[revTPSS] HfZrSe2Te2 (P2/m), +2.4% uniaxial strain along [001], other dimensions held: density of electronic states g(E) within roughly 0.2 eV on either side of the Fermi level = 0.132 states/eV per atom
[PBEsol] PbNaO2 (P4/mmm): atomic volume = 14 A^3/atom
[PBE] In3GaP4 (P-43m): atomic volume = 25 A^3/atom
[r2SCAN] Hf2ZrC3 (I4/mmm): min. optical phonon freq. at Γ (imag. as negative) = 132.2 cm^-1
[PET-OMat-S (machine-learned potential)] Ge3Si (P-4m2), +1.5% uniaxial strain along [100], other dimensions held: min. optical phonon freq. at Γ (imag. as negative) = 88.96 cm^-1
[PBEsol] ZrTi2N3 (P-3m1): atomic volume = 10 A^3/atom
[PBE] LiSbO2 (Pmma), +3% biaxial strain in the (001) plane, other dimensions held (remark: doubtful): strain energy Es = 12.88 meV per atom
[EAM (force field)] Ti3Fe5 (Im-3m): atomic volume = 13 A^3/atom
[PBEsol] CoNi2Si6 (Immm), +1.5% biaxial strain in the (001) plane: d_max from Si to its first coordination shell = 2.345 Å, strain perpendicular to the (001) plane = -1.005 %
[PET-OMat-S (machine-learned potential)] NiO (R-3m), -2% uniaxial strain along [11-20]: atomic volume = 9 A^3/atom; vs measured: unstrained NiO (Fm-3m): volume = 9.12 Å³/atom (diffraction)
[WC] CoPtPdNi (Cmmm): magnetic moment = 0.8 μ_B/atom
[PBEsol] KLaCd2O4 (P4/mmm), +1% uniaxial strain along [100], other dimensions held: average nearest-neighbour interatomic distance = 2.325 Å, shortest Cd–X distance (X in the first shell) = 2.169 Å, d_max from Cd to its first coordination shell = 2.191 Å
[PW91] Cu4Cl3Br (P4/mmm) (remark: doubtful): density of electronic states g(E) within roughly 0.2 eV on either side of the Fermi level = 0.021 states/eV per atom
[LDA (VWN)] InTe (C2/m), +1.5% biaxial strain in the (001) plane: calculated Eg = 0.0 eV; vs measured: unstrained InTe (I4/mcm): band gap = 0.22 eV (polycrystal, optical absorption)
[PET-OMat-S (machine-learned potential)] B-Ta2O5: atomic volume = 12 A^3/atom; vs measured: Ta2O5 (Pmmm): volume = 12.73 Å³/atom (diffraction)
[LAK] NaFeMnO4 (Imma): magnetic moment = 0.3 μ_B/atom
[PBE] Ni3Cu3Sn2 (Amm2), -1.2% biaxial strain in the (100) plane: d_max from Ni to its first coordination shell = 2.795 Å, strain perpendicular to the (100) plane = 1.102 %
[LDA] WPt (Pmma): density of electronic states g(E) within roughly 0.2 eV on either side of the Fermi level = 0.648 states/eV per atom, mean Fermi velocity ⟨vF⟩ = 4.018 10⁵ m/s
[r2SCAN] Ti2V2Si3Ge (Pmmm): density of electronic states g(E) within roughly 0.2 eV on either side of the Fermi level = 0.584 states/eV per atom
[revPBE] SnWO5 (I4mm): formation energy per atom = -1.5 eV/atom
[PBE] In3ClBr2 (P-6m2): atomic volume = 36 A^3/atom
[PET-MAD-S 1.6 (machine-learned potential)] ZnSiN2 (R3m): atomic volume = 10 A^3/atom
[PBEsol] Föppl-structure LiO, -0.5% uniaxial strain along [11-20]: cell parameter a = 3.125 Å, c lattice constant = 7.561 Å, density = 2.390 g/cm3, average nearest-neighbour interatomic distance = 1.785 Å, shortest O–X distance (X in the first shell) = 1.531 Å, d_max from O to its first coordination shell = 1.531 Å; vs measured: unstrained LiO (P63/mmc): density = 2.36 g/cm³ (given as specific gravity); unstrained LiO (P63/mmc): a = 3.183, c = 7.726 Å (diffraction)
[PBEsol] MoN (P63/mmc): atomic volume = 10 A^3/atom; vs measured: MoN (P63mc): volume = 10.01 Å³/atom (diffraction)
[PBE] InSbO2S2 (Cmmm): calculated Eg = 0.0 eV
[rev-vdW-DF2] α-GeTe: atomic volume = 28 A^3/atom; vs measured: GeTe (Fm-3m): volume = 26.81 Å³/atom (diffraction)
[PBEsol] Li4Na2HgPb (P4/mmm), +0.8% biaxial strain in the (001) plane: strain perpendicular to the (001) plane = -0.543 %
[r2SCAN] ScY2AlO6 (P-6m2): reciprocal of the direction-averaged inverse hole effective mass = 1.489 m_e
[HSE06@PBE] corundum-type Ga2O3, at 6 GPa: calculated Eg = 4.8 eV; vs measured: Ga2O3 (α, corundum, R-3c) at ambient pressure: band gap = 5.1 eV
[PBE+D3(BJ)] MgGeN2 (P3m1), -2.25% biaxial strain in the (0001) plane, other dimensions held: strain energy Es = 14.30 meV per atom, mean in-plane stress (negative in compression) = -8.670 GPa
[r2SCAN] HfSnS4 (Cmmm) (remark: doubtful: it includes the strain energy of another functional's geometry): formation energy per atom = -1.0 eV/atom
[PBEsol] Sc2InN3 (P-3m1), -2% biaxial strain in the (10-10) plane: min. optical phonon freq. at Γ (imag. as negative) = 81.87 cm^-1, average electronic part of the relative permittivity = 9.622, direction-averaged n(0) = 3.102